First-principles data

When Ga₃Se₂Te (Cm, #8) (ε_biax = +1% in the (001) plane) is calculated with PET-OMAD-S+D3(BJ) (machine-learned potential), the atomic volume is 25.0 Å^3/atom.

We ran r²SCAN on Ge₅Si₃ (Cm, #8) and found that its atomic volume is 21.7 Å^3/atom.

We ran r²SCAN on Al₂AsGa₂Sb₃ (P3m1, #156) (ε_biax = -1% in the (112̄0) plane) and found that its atomic volume is 27.3 Å^3/atom.

When MgAl2O4 spinel (Fd-3m) (-3% biaxial strain in the (110) plane) is calculated with PBEsol, the atomic volume is 9.1 Å^3/atom. In the lab, unstrained MgAl2O4 (Fd-3m) shows a volume of 9.87 Å³/atom (diffraction).

When Hg₂SeTe₃Zn₂ (P3m1, #156) is calculated with Stillinger-Weber (force field), the atomic volume is 29.6 Å^3/atom.

We ran vdW-DF3-opt2 on S₄Se₂Sn₃ (Cm, #8) and found that its atomic volume is 24.0 Å^3/atom.

We ran PET-MAD-S 1.6 (machine-learned potential) on AlAs₂B₃P₂ (R3m, #160) and found that its atomic volume is 14.5 Å^3/atom.

We ran PBEsol+D3(BJ) on BiF₆NO₂ (Cmmm, #65) (at a pressure of 3 GPa) and found that its atomic volume is 12.5 Å^3/atom.